Simulation summary

Measurements on NbLaO4 (C2/c) find a static permittivity of 20 (ceramic, microwave frequency). r²SCAN+D3(BJ)-ATM gives NbLaO4 (F-43m, #216) an ε(0) of 5. SOGGA11-X gives B4 MgSe (remark: doubtful: it includes the strain energy of another functional's geometry) an energy relative to the NiAs-type phase of -96.95 meV atom⁻¹. r2SCAN meta-GGA predicts that NiPd3Fe2 (C2/m, #12) (remark: without LO-TO splitting) has a highest phonon wavenumber at q = 0 (without LO–TO splitting) of 230 1/cm. DFT (PBEsol) gives Al2CoLaMg (P4/mmm, #123) a DOS near EF (about ±0.2 eV) of 0.319 states/eV per atom, a Voigt–Reuss–Hill shear modulus of 56.71 GPa, a polycrystalline Young's modulus (Hill) of 137.4 GPa, an elastic stiffness constant C11 of 209.5 GPa, an elastic stiffness constant C12 of 21.50 GPa and an elastic stiffness constant C13 of 16.26 GPa. DFT (PBEsol) predicts that tetragonal PbBaO3 (I4/mcm, #140) (-1% isotropic strain within the (100) plane) has a lowest ω_opt(Γ) (< 0 if imaginary) of -80.24 1/cm. RPA@r²SCAN gives H3OBr (R3m, #160) an E_f of -0.8 eV atom⁻¹. OFR2 gives Ga2Sc6N (Fm-3m, #225) (+1% biaxial (001) strain at constant perpendicular cell length) a calculated band-gap energy of 0.0 eV. HSE06 hybrid DFT gives BiInY6O2 (Fm-3m, #225) a DOS near EF (about ±0.4 eV) of 0.735 states/eV per atom, a highest Γ-point phonon frequency of the simulation cell of 359.0 1/cm and a mixing energy relative to Y3InO and Y3BiO in the Pm-3m structure of 5.094 meV atom⁻¹. Experiment gives AlN (F-43m) a highest zone-centre phonon of 646 cm⁻¹ (film, infrared spectroscopic ellipsometry). DFT (PBEsol) predicts that AlN (F-43m) (-2% uniaxial strain along [110]) (remark: without LO-TO splitting) has a highest phonon wavenumber at q = 0 (without LO–TO splitting) of 669 1/cm. LDA (VWN) gives YAlGa (P-6m2) a DOS near EF (about ±0.2 eV) of 0.504 states/eV per atom and an avg. Fermi velocity vF of 5.522 10⁵ m/s. DFT-LDA gives Ba3STe2 (P-3m1, #164) a Debye temperature from elastic wave velocities of 201.9 K. r2SCAN meta-GGA gives Ga5P3AsSb (R3m, #160) a lowest ω_opt(Γ) (< 0 if imaginary) of 42.75 1/cm, a mean κ_lat (T = 300 K) of 22.55 W/mK, a phonon thermal conductivity perpendicular to the c-axis at room temperature of 27.00 W/mK and an average κL at room temperature (isotopically pure) of 23.17 W/mK. r2SCAN meta-GGA gives Rb2Mg2AsBi (P4mm, #99) (remark: without LO-TO splitting) a highest phonon wavenumber at q = 0 (without LO–TO splitting) of 267 1/cm. r2SCAN meta-GGA gives Cs2Ga2BiAsO (Cm) a volume per atom of 30 Å^3/atom. DFT (PBEsol) predicts that InTlRb2O4 (P2/m, #10) (-1% isotropic strain within the (010) plane) has a volume per atom of 16 Å^3/atom. rev-vdW-DF2 gives ordered AlAs0.4Sb0.6 (Imm2, #44) a me* of 0.35 m0. DFT (PBEsol) gives ZnRh2Ir (I4/mmm, #139) a bulk resistivity at room temperature of 11 μΩ cm. rev-vdW-DF2 predicts that TiW3 (Immm) has a DOS near EF (about ±0.2 eV) of 0.745 states/eV per atom and an avg. Fermi velocity vF of 4.513 10⁵ m/s. HSEsol predicts that SrCaFe4Ge4 (Cmmm) has a DOS near EF (about ±0.2 eV) of 0.307 states/eV per atom, a spin polarisation near the Fermi level of 19.30 % and a largest atomic spin magnetic moment of 3.061 Bohr magnetons. HSE06 hybrid DFT gives Ga2Co3Ge (Cmmm, #65) (under +3.6% shear between [100] and [001]) a DOS near EF (about ±0.2 eV) of 0.279 states/eV per atom, a spin polarisation near the Fermi level of -5.37 %, a largest atomic spin magnetic moment of 1.034 Bohr magnetons, an energy relative to the unstrained structure of 3.842 meV atom⁻¹ and a shear stress σs of 2.751 GPa. MS2 predicts that Ga2PdLi (Fm-3m, #225) has a DOS near EF (about ±0.2 eV) of 0.212 states/eV per atom and an avg. Fermi velocity vF of 11.09 10⁵ m/s. r²SCAN0 predicts that In5As4Sb (R3m) (at 1.5 GPa) has a volume per atom of 28 Å^3/atom. AM05 predicts that CrVNb4C2N4 (Cm, #8) (+1.5% isotropic strain within the (100) plane) has a DOS near EF (about ±0.4 eV) of 0.416 states/eV per atom. PBEsol+D3(BJ) gives SnCsF2Br (Cm, #8) ([010] axis strained uniaxially by -1.5%) an energy relative to the unstrained structure of 0.637 meV atom⁻¹ and a uniaxial stress (tension positive) of -0.464 GPa.